DFT results

1. hcp Os: r2SCAN+SOC + Boltzmann transport ρa(295 K), phonon-limited 9.56 μΩ·cm, phonon-limited electrical resistivity along c at 295 K 6.27 μΩ·cm, ρph,avg at 295 K (average over directions) 8.14 μΩ·cm
2. Rh2Si [No. 62]: r2SCAN meta-GGA unit-cell parameter a 5.4601 angstrom, cell parameter along the b axis 3.9227 angstrom, c-axis lattice parameter 7.3621 angstrom; vs observed: a = 5.41, b = 3.93, c = 7.38 Å (X-ray diffraction, on the paper's own axes)
3. Sc in the Σ = 5 (310) symmetric tilt boundary of fcc Cu, tilt axis [001], substitutional solute on the Cu site, 2.47 atoms nm⁻²: LAK + Landauer transport (remark: the same calculation in r2SCAN missed its lab check on pure metals' clean boundaries; may not be converged) increase in resistance-area product over the clean boundary 0.147 fΩ m², RA product 0.304 fΩ m², average reflection probability R 25.8 %, area-normalized Landauer conductance 0.8482 ×10¹⁵ S/m²
4. InGaZnO4 [No. 10], nitrogen dopant on an oxygen site neighboring an oxygen vacancy, cation-ordered cell, pair of O sites: 2 Ga + 2 Zn neighbours, average bond length 1.99 Å, and 2 Ga + 2 Zn neighbours, average bond length 2.03 Å, M = 1 μB at charge 0, M = 0 μB at charge -1: r2SCAN meta-GGA (remark: one charge is never the lowest (negative U); one charge would lose its carrier to a band; this method missed its lab check) E(0/1-) - E_VBM 1.84 eV, E_CBM - E(0/1-) -0.05 eV
5. V_O–2H complex near the interface of a-HfO2 on a-InGaZnO4, 6.3 Å into the a-InGaZnO4 from interface 1: TASK (remark: one site in one model; one charge is only metastable; the glass itself may hold the carrier; the passivant doesn't stay bonded at the defect; a nearby site is lower; a lower state of another sort isn't counted; includes a wider rearrangement of the stack; the same calculation in HSE06 missed its lab check) (+4/+3) charge transition level above the VBM of amorphous InGaZnO4 3.33 eV
6. H3PO4-assisted Si(NH2)3-NHSiH3 + H2O reaction (aqueous Si–N cleavage, silicon nitride cluster model), 1 M etchant, 3 more waters treated explicitly, associative channel: ωB97M-V/SMD//B3LYP-D4 (remark: this method missed its lab check; the change with temperature is unreliable; probably overstates the barrier, as another protonated group would leave first; ωB97M-V's Si-N barriers are far below those from measured etch rates) largest free energy barrier at 80 °C measured from the reactants or any preceding on- or off-pathway minimum 79.2 kJ/mol, log10 of the reaction rate per bond in 1/s from the Eyring equation at 80 °C with 1 M etchant 1.1, largest free energy barrier at 160 °C measured from the reactants or any preceding on- or off-pathway minimum 78.4 kJ/mol, log10 of the reaction rate per bond in 1/s from the Eyring equation at 160 °C with 1 M etchant 3.5
7. Ga2O3 in the amorphous phase, Ga atom (neighbours O at 1.85, 1.88, 1.90 and 1.97 Å; nearest metal Ga at 2.71 Å; 1.87 Å from the defect) at an O vacancy (charge +1; the missing O was bonded to 3 Ga; nearest metals Ga at 1.8 Å, Ga at 1.9 Å, Ga at 2.6 Å, Ga at 3.1 Å and Ga at 3.5 Å): r2SCAN meta-GGA (remark: a learned potential made the glass; this form is never the stable one in HSE06) s contribution to the local spin moment in the PAW sphere 0.018 electrons, α minus β p-electron population in the atom's PAW sphere 0.024 electrons, d component of the site-projected spin magnetisation (PAW sphere) 0.009 electrons
8. β-Si3N4(0001) with 6.0 NH2 and 6.0 NH per nm², N atom (in C2H11AlHfN3; bonded to 2 H and Hf; accepting an H bond from N) of the adsorbed product of the step Hf-N-H* + AlMe3 → Hf-N-AlMe2* + CH4 (earlier: HfCl4 binds at N-H and loses Cl as HCl, then NH3 replaces the grafted group's Cl with NH2, releasing HCl (three times)), coverage 0.67 per nm²: PBEsol ΔSCF on r2SCAN+rVV10 geometries (remark: not checked against measurements; the product may have lower forms) ΔEB(N 1s) relative to N bound to 3 H in NH3(g) -4.72 eV
9. H at an interstitial site in a-In2O3, 180-atom supercell, sample 7, EF at the CBM, referenced to ½H2: DD-PBE0 (remark: a learned potential made the glass; not checked against measurements; corrected for the glass's own relaxation) E_form (q = +1, most stable site) -1.07 eV
10. ZnSe [No. 216], (110) antiphase boundary, after in-plane rigid-body translation from the ideal structure, 3% tensile strain normal to the plane, including work against the constant stress: r2SCAN meta-GGA excess volume per unit fault area, ΔV/A 0.186 angstrom
11. cyclo[CCHCH(O)CH2CH2CH]* + * → cyclo[CCCH2CH2CH(O)CH]* + H* over W(110): RPBE//rev-vdW-DF2 ETS − EIS, with the adsorbed reactant as initial state 0.35 eV
12. adsorbate-free (111) surface of CoSi2 with Si/Co/Si as its top three atomic layers, C atom (in C4H10AlO; bonded to 3 H and Al) of reacted AlMe2(OiPr) (split into C4H10AlO (on Co and Si) and CH3 (on Si)), θ = 0.91 nm⁻²: RPBE ΔSCF on r2SCAN+rVV10 geometries (remark: its lab check passed, but had no case like this; other products may be lower) EB(C 1s) (EF = 0, calibrated to one experimental line) 283.85 eV